Simulation summary

formula & symmetry & system & functional & remark & ionization energy [eV] & expt. \\
\hline
2H-MoTe2 & - & free-standing 2D crystal, 2 layers thick & HSE06@PBE & - & 4.9 & MoTe2 (P63/mmc): ionisation energy 4.9 eV ((0001) face, photoemission) \\
rhombohedral potassium yttrium sulfide (KYS2) & R-3m, rhombohedral & (11-20)-oriented surface, 8.1 Å slab & r²SCAN & - & 4.9 & - \\
bismuth telluride (Bi2Te3) & - & free-standing 2D crystal & WC & - & 5.5 & - \\
monoclinic AlNbO4 & C2/m, monoclinic & (100)-oriented surface, 11.6 Å slab & GGA-PBE & - & 7.8 & - \\
ZrSn2Se5S & - & free-standing 2D crystal & WC & - & 6.0 & - \\
orthorhombic Cd3SeTe2 & Imm2, orthorhombic & (010)-oriented surface, 13.5 Å slab & r²SCAN & - & 5.6 & - \\
orthorhombic Ti2N2O & Cmc2_1, orthorhombic & (010)-oriented surface, 9.0 Å slab & LDA & - & 4.9 & - \\
Cu2InAlO4 & P-3m1 & (11-20) surface, 7.7 Å film & GGA-PBEsol & - & 4.6 & - \\
wurtzite AlP & P6_3mc, hexagonal & (10-10)-oriented surface, 6.7 Å slab & PBE0@PBE & - & 6.6 & - \\
ZrO2 & - & (101) film, about 15 Å thick, with Se for the outermost O & HSE06@PBE & - & 6.4 & - \\
cubic NaLiSiH6 & F-43m, cubic & (110)-oriented surface, 7.5 Å slab & LDA & - & 4.5 & - \\
monoclinic SiO2 & P2_1, monoclinic & (100)-oriented surface, 4.3 Å slab & r²SCAN & - & 8.8 & SiO2 (amorphous): ionisation energy 9.4 eV \\
In2GaAlAs4 & Cm & (010) surface, 8.3 Å film & HSE06@PBE & - & 5.4 & - \\
tetragonal indium gallium arsenide (In2GaAs3) & I-4m2, tetragonal & (100)-oriented surface, 8.4 Å slab & GGA-PBEsol & - & 4.9 & - \\
barium tin oxide (Ba2SnO4) & - & (001)-cut slab, approximately 13 Å thick, with Pb on the outermost Ba sites & WC & - & 5.2 & - \\
monoclinic BiSb3SeTe5 & Cm, monoclinic & (010)-oriented surface, 6.4 Å slab & r2SCAN+D3(BJ) & - & 5.0 & - \\
trigonal ordered GaSe0.5S0.5 & P3m1, trigonal & free-standing 2D crystal, layer number N = 1 & PBE+D3(BJ) & doubtful & 5.9 & - \\
GeSiO4 & Cmmm & (010) surface, 12.3 Å film & PBE0@PBE & - & 9.5 & - \\
monoclinic SnGe2SeTe2 & Cm, monoclinic & (010)-oriented surface, 8.3 Å slab & HSE06@PBE & - & 4.9 & - \\
magnesium titanium oxide (MgTiO3) & - & free-standing 2D crystal & HSE & - & 6.2 & - \\
orthorhombic ordered Ga0.8Al0.2As & Imm2, orthorhombic & (100)-oriented surface, 6.0 Å slab & HSE06@PBE & - & 5.5 & - \\
tetragonal ordered Mg0.5Cd0.5Te & I-42d, tetragonal & (110)-oriented surface, 9.1 Å slab & r²SCAN & - & 5.9 & - \\
InGaAl2N4 & I-4 & (100) surface, 6.8 Å film & LDA & - & 5.0 & - \\
zinc-blende GaP & F-43m, cubic & (110)-oriented surface, 5.8 Å slab & RPBE & - & 5.4 & ionisation energy 5.95 eV ((110) face) \\